DFT results

- ZnPbSSe in P3m1, no. 156, at a pressure of 1.5 GPa: DFT (PBEsol) calculated band-gap energy 0.59 eV
- Cs3Cl2Br in Immm, -2.4% uniaxial strain along [100]: DFT (PBEsol) cell parameter a 4.823 Å, unit-cell parameter b 7.021 Å, lattice parameter c 15.10 Å, volumetric mass density 3.569 g/cm3, mean nearest-neighbour distance 3.446 Å, shortest bond length from Br to its first coordination sphere 3.511 Å
- ZnSn3 in P63/mmc: PBE+D3 atomic volume 25.2 A^3/atom
- löllingite (FeAs2): vdW-DF-cx+U GH 117.2 GPa, Hill-averaged Young's modulus 274.3 GPa, νH 0.170, vL (polycrystal) 6.219 km s⁻¹, speed of sound (shear waves, polycrystal) 3.920 km s⁻¹, Debye temperature (elastic) 521.6 K [lab value: Debye temperature = 510 K (single crystal, calorimetric, specific heat)]
- WVSeTe3 in P3m1, no. 156, fixed WMoSeTe3 cell: DFT-LDA magnetic moment per atom 0.12 Bohr magnetons per atom
- GaAlBN3 in P3m1, no. 156: DFT (PBE) mh* (harmonic average over directions) 0.575 mₑ
- ordered Hf0.25Ti1.75N in Imm2, no. 44: DFT (PBEsol) cell parameter a 6.067 Å, unit-cell parameter b 6.941 Å, lattice parameter c 7.086 Å, volumetric mass density 6.339 g/cm3, mean nearest-neighbour distance 2.059 Å, shortest bond length from N to its first coordination sphere 2.031 Å
- YAgOS in I-4m2, no. 119: SevenNet-0 (machine-learned potential) ΔHf -1.53 eV/atom